Computed values

## CoB (#141), (001) plane strained biaxially by +1%
MACE-MPA-0 (machine-learned potential) results
atomic volume: 8.0 A^3/atom
experimental value: unstrained CoB (Pnma): volume 7.86 Å³/atom (diffraction)

## COSe (#160)
r2SCAN+D3(BJ) results
theoretical direct band gap: 4.514 eV

## CdZr3S (#63)
r2SCAN results
atomic volume: 21.0 A^3/atom

## ordered Hg0.2Zn0.8Se0.2Te0.8 (#8), P = 1.5 GPa
PBEsol results
atomic volume: 27.1 A^3/atom

## CuInSn6 (#148)
HSE06 results
atomic volume: 25.9 A^3/atom

## Re2MoS6, freestanding sheet
MACE-MPA-0 (machine-learned potential) results
ΔH_f: -0.54 eV per atom

## Sr10N4SeS3 (P1)
PBEsol results
remark: doubtful
ε_s: 18.0

## ordered PbS0.25Se0.5Te0.25 (#12), (001) plane strained biaxially by +1.5%
GFN1-xTB (tight binding) results
strain energy E_s: 5.213 meV/atom
mean biaxial stress (tension positive): 2.141 GPa